{"formula": "LiNbO3-type magnesium titanate", "case": "(10-10)-plane biaxial strain: +2%", "xc": "rigid-ion Morse (force field)", "mean atomic volume [Å3/atom]": 10.6, "observed": "unstrained MgTiO3 (R-3): volume 10.25 Å³/atom (diffraction)"}
{"formula": "HgZn2CdSSe3", "sg": "Cm", "case": "-0.75% biaxial strain in the (001) plane", "xc": "hybrid DFT (HSE06)", "mean atomic volume [Å3/atom]": 25.0}
{"formula": "Si7Ge", "sg": "P-43m, No. 215", "xc": "Tersoff (force field)", "mean atomic volume [Å3/atom]": 20.3}
{"formula": "Nb2CuCS2", "sg": "P3m1, No. 156", "case": "(11-20)-plane biaxial strain: -0.5%", "xc": "PET-OMat-S (machine-learned potential)", "mean atomic volume [Å3/atom]": 14.8}
{"formula": "Ba2Se2S", "sg": "P-1, No. 2", "xc": "DFT (PBEsol)", "mean atomic volume [Å3/atom]": 31.6}
{"formula": "In4NAs3", "sg": "Pmm2, No. 25", "xc": "DFT (r2SCAN)", "mean atomic volume [Å3/atom]": 24.6}
{"formula": "AlSiP", "sg": "P3m1, No. 156", "case": "(0001)-plane biaxial strain: -1.5%", "xc": "DFT (r2SCAN)", "mean atomic volume [Å3/atom]": 20.0}
{"formula": "WPd2", "sg": "Immm, No. 71", "xc": "PET-MAD-S 1.6 (machine-learned potential)", "mean atomic volume [Å3/atom]": 14.9}